Calculated properties

When B19 PtV is calculated with MEAM (force field), the average volume per atom is 14.0 Å^3/atom. In experiments on PtV (P4/mmm), the volume is 14.08 Å³/atom (diffraction). When calcite CCaO₃ (under 2.5 GPa pressure) is calculated with SevenNet-0+D3(BJ) (machine-learned potential), the average volume per atom is 12.0 Å^3/atom. Measurements on CCaO3 (R-3c) at ambient pressure find a volume of 12.25 Å³/atom (diffraction). We ran PET-MAD-S 1.6 (machine-learned potential) on Br₂IInSn (space group C2/m, #12) and found that its average volume per atom is 39.2 Å^3/atom. We ran PET-OMAD-S (machine-learned potential) on C₃HfMoTa (space group Imm2, #44) and found that its average volume per atom is 11.1 Å^3/atom.